According to MACE-MPA-0 (machine-learned potential), Mg3Cu3P4 (P-43m) has a ΔEf of -0.24 eV per atom.
At the PBEsol level, Nb1 V1 (Pmm2, #25) shows a compression modulus of 184 GPa. Experimentally, Nb1 V1 (alloy, Im-3m) has a bulk modulus of 153.8 GPa (from elastic constants measured by in-situ neutron diffraction).